1. rock-salt BaSe (Fm-3m): PBE+D3(BJ) atomic volume 36.5 Å³/atom; vs lab value: volume = 35.94 Å³/atom (diffraction)
2. MnBa₂Ge₂O₈ (P4bm): PBE+U atomic volume 16.1 Å³/atom